{"compound": "trigonal CsRbLiInH₆", "space_group": "No. 156", "method": "PBEsol+D3(BJ)+SOC", "electron band mass [m_e]": 0.43}
{"compound": "Sn8PbSi", "space_group": "I-4", "method": "HSE06", "average volume per atom [Å3/atom]": 33.9}
{"compound": "CuAu-ordered silver indium selenide", "method": "TASK", "calculated band-gap energy [eV]": 0.78, "lab value": "AgInSe2 (chalcopyrite, I-42d): band gap = 1.2 eV (298 K)"}
{"compound": "cubic cesium tantalate", "space_group": "No. 221", "method": "MACE-MPA-0 (machine-learned potential)", "average volume per atom [Å3/atom]": 14.3}
{"compound": "hexagonal Zr₃Cu₄Ga₂", "space_group": "No. 189", "method": "PBEsol", "ρ(300 K) [μΩ cm]": 56.2}
{"compound": "tetragonal MgAgBi", "space_group": "No. 129", "method": "PET-MAD-S 1.6 (machine-learned potential)", "softest optical mode frequency at q = 0 (negative if unstable) [cm^-1]": 25.38}
{"compound": "monoclinic Ag₂HgGeS₂Te₂", "space_group": "No. 5", "system": "[010] axis strained uniaxially by -4.5%", "method": "r2SCAN", "average volume per atom [Å3/atom]": 26.9}
{"compound": "A15 V3Sn", "space_group": "Pm-3n", "system": "-1.5% uniaxial strain along [110]", "method": "r2SCAN", "average volume per atom [Å3/atom]": 15.0, "lab value": "unstrained V3Sn (Pm-3n): volume = 15.44 Å³/atom (diffraction)"}
{"compound": "Sc2Co5NiB4", "space_group": "Cmmm", "method": "MACE-MPA-0 (machine-learned potential)", "G_VRH [GPa]": 130.4, "Hill Young's modulus EH [GPa]": 326.6, "highest Gamma-point phonon wavenumber of the calculated cell [cm^-1]": 747.2, "Poisson's ratio νH in the Hill approximation": 0.253, "polycrystalline longitudinal elastic wave velocity vl [km s⁻¹]": 7.721, "vt (polycrystal) [km s⁻¹]": 4.443}
{"compound": "ScZrRuPt", "space_group": "F-43m", "system": "+2% biaxial strain in the (001) plane", "method": "SOGGA", "average volume per atom [Å3/atom]": 17.0}
{"compound": "monoclinic HfNb₂Se₅Te", "space_group": "No. 8", "method": "LDA", "remark": "doubtful: it includes the strain energy of another functional's geometry", "formation energy from the elements [eV/atom]": -0.94}
{"compound": "rhombohedral BaSiF", "space_group": "No. 166", "method": "HSE06", "remark": "doubtful: it includes the strain energy of another functional's geometry", "formation energy from the elements [eV/atom]": -2.14}
{"compound": "trigonal Ge₃S₂Se₃Te", "space_group": "No. 156", "method": "LDA", "average volume per atom [Å3/atom]": 21.5}
{"compound": "orthorhombic lithium oxide", "space_group": "No. 62", "system": "[010] axis strained uniaxially by -0.5%", "method": "PBEsol", "calculated band-gap energy [eV]": 5.71, "lab value": "unstrained Li2O (Fm-3m): band gap = 8.0 eV (single crystal)"}
{"compound": "InS", "space_group": "Pnnm", "method": "PBEsol on HSE06 bands + spin-orbit coupling", "spherically averaged electron mobility μn (300 K) [cm² V⁻¹ s⁻¹]": 97.11, "electron mobility μn (avg. in strained plane, T = 300 K) [cm² V⁻¹ s⁻¹]": 119.7, "300 K electron mobility, perpendicular to the plane of strain [cm² V⁻¹ s⁻¹]": 51.95, "isotropically averaged hole mobility (T = 300 K) [cm² V⁻¹ s⁻¹]": 64.85, "mean mobility of holes parallel to the strained plane at 300 K [cm² V⁻¹ s⁻¹]": 52.34, "μp normal to the strained plane at 300 K [cm² V⁻¹ s⁻¹]": 89.88, "lab value": "electron mobility = 50 cm²/(V s) (single crystal, 295 K, Hall mobility, Hall effect)"}
{"compound": "trigonal TlCdBiCl₆", "space_group": "No. 149", "method": "HSE06", "softest optical mode frequency at q = 0 (negative if unstable) [cm^-1]": 30.30}
{"compound": "CsPbCl3", "space_group": "I4/mcm", "method": "SG4", "average volume per atom [Å3/atom]": 35.0, "lab value": "CsPbCl3 (Pm-3m): volume = 35.22 Å³/atom (diffraction)"}
{"compound": "tetragonal BaMgBiF", "space_group": "No. 129", "system": "+2% equibiaxial strain in (001), other strain components zero", "method": "r²SCAN+D3(BJ)", "softest optical mode frequency at q = 0 (negative if unstable) [cm^-1]": 53.79, "average high-frequency dielectric constant": 7.223, "mean long-wavelength refractive index": 2.688}
{"compound": "Al3AsSb2", "space_group": "P3m1", "system": "at 0.5 GPa", "method": "DD-PBE0", "calculated band-gap energy [eV]": 0.86}
{"compound": "monoclinic Mo₂Al₃", "space_group": "No. 12", "method": "PBEsol", "formation energy from the elements [eV/atom]": -0.18}
{"compound": "Mo3B4", "space_group": "Immm", "method": "PBEsol", "bulk modulus K [GPa]": 326}
{"compound": "orthorhombic TaNiGe", "space_group": "No. 62", "method": "r2SCAN", "bulk modulus K [GPa]": 218}
{"compound": "Fe6CoNi2Si3", "space_group": "Imm2", "method": "PBEsol", "density of states within about 0.4 eV of the Fermi energy [states/eV per atom]": 0.755, "spin polarization near EF [%]": -30.95, "G_VRH [GPa]": 81.17, "Hill Young's modulus EH [GPa]": 217.2, "highest Gamma-point phonon wavenumber of the calculated cell [cm^-1]": 348.6, "highest spin moment of any atom [μB]": 2.579}
{"compound": "hexagonal cesium arsenate", "space_group": "No. 173", "system": "in the Tl₃AsO₄ lattice", "method": "PBEsol", "mean NN distance [Å]": 2.081, "average Cs-site bond length (3 nearest neighbors) [Å]": 2.782}